Calculated properties

revPBE gives the tungsten molybdenum nitride WMoN2 (P3m1) (remark: doubtful: it includes the strain energy of another functional's geometry) an energy of formation of -0.36 eV/atom. LDA gives the strontium molybdenum niobium oxide Sr2MoNbO6 (P4/mmm) (at the lattice parameters of Sr2MoVO6) a density of states within about 0.2 eV of the Fermi level of 0.205 states/eV per atom. r2SCAN predicts that Cd2 S3 Te3 Zn4 (Cm) has a lattice constant a of 13.85 Å, a lattice constant b of 4.182 Å, a lattice constant c of 11.81 Å, a density of 5.190 g/cm³, a mean distance to the nearest neighbour of 2.462 Å and a β of the conventional cell of 115.5 °. r2SCAN predicts that the zirconium platinum sulfide ZrPtS4 (P2/m) (biaxial ε_∥ = +1.5%, (100) plane) has a computed smallest direct gap of 1.134 eV. PBEsol predicts that a 2D sheet of In1 Sb1 Se2 Te1 (remark: doubtful) has an electron affinity of 5.00 eV. HSE06@PBE predicts that wurtzite ZnO (P63mc) (-2% uniaxial strain along [11-20]) has a computed smallest direct gap of 2.407 eV. Measurements on unstrained ZnO (hexagonal, P63mc) find a band gap of 3.35 eV. LDA gives a 2D sheet of gallium telluride GaTe (biaxial in-plane strain ε = +0.75%) a lowest optical phonon at the zone centre (negative if imaginary) of 46.19 cm⁻¹. SevenNet-l3i5 (machine-learned potential) gives Ti3Ta3Al2C4 (P3m1) a shear modulus (Hill average) of 86.87 GPa, a Young's modulus (Hill average) of 225.2 GPa, an elastic constant C11 of 319.1 GPa, an elastic constant C12 of 131.8 GPa, an elastic constant C13 of 119.2 GPa and an elastic constant C33 of 281.8 GPa. PBEsol predicts that MgZnO2 (R3m) (+0.8% biaxial strain in the (0001) plane) has a lowest optical phonon at the zone centre (negative if imaginary) of 118.8 cm⁻¹ and a mean electronic relative permittivity of 3.894. r2SCAN gives the titanium niobium carbide TiNbC2 (R-3m) a density of states within about 0.2 eV of the Fermi level of 0.298 states/eV per atom and a mean Fermi velocity of 6.620 10⁵ m/s. Stillinger-Weber (force field) predicts that Cd2 S2 Se1 Zn1 (Imm2) (ε_[100] = +2%, uniaxial) has an energy relative to the unstrained cell of 3.001 meV/atom and a uniaxial stress, positive in tension of 1.988 GPa. PBEsol predicts that the zinc telluride ZnTe (P6_3mc) (ε_[0001] = -0.5%, uniaxial) has a mean transverse strain of 0.117 %. PBE gives Sr2GaNbO6 (Fm-3m) an energy of formation of -2.67 eV/atom. PBEsol gives a 2D sheet of Br1 Cl1 Co1 (biaxial in-plane strain ε = +1%) a largest spin moment on one atom of 2.440 μB, an energy relative to the unstrained cell of 1.170 meV/atom and a mean in-plane stress, positive in tension of 0.511 N/m. r2SCAN gives chalcopyrite CuInS2 (I-42d) (remark: doubtful: it includes the strain energy of another functional's geometry) an energy of formation of -0.66 eV/atom. In the lab, it shows a formation enthalpy of -221.7 kJ/mol, or -0.5744 eV/atom. PBEsol gives Cd3Zn2Se5 (R3m) a mean electron mass of 0.06 m_e.